DFT results

Task: estimate the BLYP result for SrZrN$_{2}$ in R$\bar{3}$m, rhombohedral (biaxially strained by -1.6% in the (0001) plane).
Answer: calculated min. direct gap 0.862 eV

Task: estimate the revPBE result for tantalum(V) oxide (Ta$_{2}$O$_{5}$) in I4/mmm, tetragonal.
Answer: calculated min. direct gap 1.695 eV
When Ta2O5 (Amm2) is measured, the band gap is 4.0 eV (powder, diffuse reflectance).

Q: What does GLLB-SC give for CaZnSeTe in P3m1, trigonal (remark: doubtful)?
A: The hole eff. mass (directional harmonic avg.) is 0.309 m_e.

Task: estimate the DFT (PBEsol) result for VNbO2Se2 in Cmmm.
Answer: lattice constant a 6.538 Å, unit cell dimension b 8.869 Å, lattice constant c 3.161 Å, calculated density 6.048 g/cm³ and mean nearest-neighbour distance 2.157 Å

Q: What does DFT (PBEsol) give for nickel monoaluminide (NiAl) in P$\bar{3}$m1, trigonal?
A: The average DOS within approximately ±0.2 eV of the Fermi level is 0.708 states/eV per atom, the ⟨v$_{F}$⟩ is 3.715 10⁵ m/s, the Drude ħω_p (rms average over x, y and z) is 5.128 eV, the ab-plane unscreened plasma frequency is 5.138 eV, the c-axis Drude plasma frequency is 5.109 eV and the mean ρ$_{0}$ × λ over crystal directions is 8.741 10⁻¹⁶ Ω m².

Task: estimate the r2SCAN meta-GGA result for Pt$_{3}$Ge in Fm$\bar{3}$m, cubic (at 15 gigapascals).
Answer: average DOS within approximately ±0.2 eV of the Fermi level 0.508 states/eV per atom, ⟨v$_{F}$⟩ 7.143 10⁵ m/s, C11 275.4 GPa, C12 305.0 GPa and C44 3.83 GPa

Q: What does r²SCAN+D3(BJ) give for BaLaSn$_{2}$O$_{6}$ in R32, rhombohedral?
A: The average DOS within approximately ±0.2 eV of the Fermi level is 0.102 states/eV per atom.

Q: What does GFN1-xTB (tight binding) give for ordered Al$_{0.5}$Ga$_{1.5}$O$_{3}$ in R3, rhombohedral?
A: The average volume per atom is 10.3 Å³ per atom.

Task: estimate the DFT (PBEsol) result for Ta$_{4}$CrC$_{5}$ in R$\bar{3}$m, rhombohedral (biaxially strained by -0.5% in the (10$\bar{1}$0) plane).
Answer: calculated E$_{gap}$ 0.00 eV

Q: What does r2SCAN meta-GGA give for CdHgZn$_{2}$S$_{4}$ in Cm, monoclinic?
A: The calculated E$_{gap}$ is 1.29 eV.

Q: What does SevenNet-l3i5+D3(BJ) (machine-learned potential) give for dipotassium manganese tetrafluoride (K$_{2}$MnF$_{4}$) in I4/mmm, tetragonal (biaxially strained by +0.5% in the (001) plane)?
A: The strain-induced change in total energy is 0.222 meV atom⁻¹ and the mean in-plane stress σ$_{∥}$ (positive = tensile) is 0.409 GPa.

Q: What does DFT (PBEsol) give for B32 LiIn?
A: The average DOS within approximately ±0.2 eV of the Fermi level is 0.211 states/eV per atom and the ⟨v$_{F}$⟩ is 6.313 10⁵ m/s.

Q: What does MACE-MPA-0 (machine-learned potential) give for lanthanum aluminum oxide (LaAlO$_{3}$) in P3m1, trigonal?
A: The average volume per atom is 12.8 Å³ per atom.
Experiment gives LaAlO3 (Pm-3m) a volume of 11.11 Å³/atom (diffraction).

Q: What does MACE-MPA-0 (machine-learned potential) give for Ce$_{2}$HfO$_{6}$ in P$\bar{3}$m1, trigonal?
A: The average volume per atom is 12.7 Å³ per atom.

Task: estimate the DFT (PBEsol) result for FeMn$_{3}$PtNi$_{3}$ in P$\bar{4}$m2, tetragonal.
Answer: average volume per atom 11.9 Å³ per atom

Task: estimate the DFT-LDA result for FePdNi in Imm2, orthorhombic (uniaxially strained by -1% along [010]).
Answer: magnetic moment 1.23 μ_B/atom